First-principles data

Within WC, hcp Cu is found to have an average DOS within approximately ±0.2 eV of the Fermi level of 0.334 states/eV per atom and a mean Fermi velocity ⟨v_F⟩ of 9.946 10⁵ m/s.
Within rev-vdW-DF2, PbGeO₂ in Cm (pressure: 1 GPa) is found to have an orientationally averaged effective hole mass (harmonic average) of 2.977 mₑ.
Within MACE-MPA-0 (machine-learned potential), ScSi₂TaO₈ in I4̄m2 (+0.75% (110) biaxial strain) is found to have an elastic strain energy of 1.262 meV per atom and a half-trace of the in-plane stress tensor (compression negative) of 2.485 GPa.
cubic GaN ((001) plane strained biaxially by +3%, remaining dimensions unchanged) was studied in optB88-vdW, where its calculated band gap E_g equals 1.1 eV. Experiment gives unstrained GaN (cubic, F-43m) a band gap of 3.3 eV.
Within DFT (PBEsol), Mg₄SnSiO₈ in P3m1 is found to have an electron band mass of 0.41 mₑ.
rock salt GeS in Fm3̄m was studied in DFT-LDA, where its Hill shear modulus equals 57.82 GPa, its E_Hill equals 139.1 GPa, its elastic stiffness constant C11 equals 216.2 GPa, its elastic stiffness constant C12 equals 8.75 GPa, its elastic stiffness constant C44 equals 38.27 GPa and its Voigt-Reuss-Hill Poisson ratio ν_VRH equals 0.203.
Na4Mn2O5 in Fddd was studied in r2SCAN meta-GGA, where its largest atomic spin magnetic moment equals 3.580 μB.
A 2D slab of In₂TeSe (biaxial strain ε_∥ = -1%) was studied in DFT (PBEsol), where its electron band mass equals 0.41 mₑ.
SiGe in Pmma (at 6 GPa) was studied in GFN1-xTB (tight binding) (remark: without LO-TO splitting), where its maximum zone-center phonon frequency (no LO-TO splitting) equals 490 cm-1. As measured, Si0.5Ge0.5 (diamond-type random alloy, Fd-3m) has a highest zone-centre phonon of 490 cm⁻¹ (film, 300 K, Raman scattering).
Sn3P4 in P63/m was studied in DFT (PBE) (remark: without LO-TO splitting), where its maximum zone-center phonon frequency (no LO-TO splitting) equals 357 cm-1.
HfZrO₄ in I4̄m2 was studied in HSE06@PBE, where its calculated band gap E_g equals 6.0 eV.
Ba₂CoS₂Br₂ in I4/mmm (spin polarization neglected) was studied in revPBE, where its volume per atom equals 28 Å3/atom.
LuYO3 in P63/mmc was studied in SCAN (remark: doubtful), where its orientationally averaged effective hole mass (harmonic average) equals 1.129 mₑ.
MnPtNi6 in Fm-3m (-0.75% uniaxial strain along [001]) was studied in SevenNet-l3i5 (machine-learned potential), where its volume per atom equals 12 Å3/atom.
Within DFT (PBE), a 2D slab of SnSe (biaxial strain ε_∥ = +0.75%) is found to have an ionization energy of 4.4 eV.
PbBi in Fm3̄m was studied in DFT (PBE), where its a equals 6.535 Å, its calculated density equals 9.903 g cm⁻³ and its mean nearest-neighbor separation equals 3.268 Å.
Within GFN1-xTB (tight binding), GeSi₅N₈ in Pm (-1.5% [010] uniaxial strain) is found to have an electron band mass of 0.89 mₑ.
Within revPBE, a 2D slab of NbTe₂ is found to have a formation energy from the elements of -0.5 eV per atom.
Rb₂Ge₂Cl₃I₃ in Pmmm was studied in rev-vdW-DF2, where its compression modulus equals 23 GPa.
Al₂PAs in R3m (+3.6% (0001) biaxial strain) was studied in WC, where its elastic strain energy equals 28.31 meV per atom and its half-trace of the in-plane stress tensor (compression negative) equals 5.530 GPa.
Within PET-OMat-S (machine-learned potential), BaAl₂HfO₆ in P4/mmm is found to have a lowest zone-center optical phonon frequency (negative if imaginary) of -225.6 cm-1.
Within PBE+D3, monoclinic InSe in C2/m (+2.25% biaxial strain in the (010) plane) (remark: doubtful: it relaxed to a cell whose proportions differ from the given one's by over 8%; without LO-TO splitting) is found to have a maximum zone-center phonon frequency (no LO-TO splitting) of 207 cm-1. As measured, unstrained InSe (gamma (layered), R3m) has a highest zone-centre phonon of 227 cm⁻¹ (Raman).
Within DFT (PBEsol), InAl₂N₃ in Cc (-1.5% (001) biaxial strain) is found to have an electron band mass of 0.24 mₑ.
Within r²SCAN+D3(BJ), GaP in R3̄m (pressure: 4 GPa) is found to have an orientationally averaged effective hole mass (harmonic average) of 0.246 mₑ. Measurements on GaP (cubic, F-43m) at ambient pressure find a hole mass of 0.6 m_e.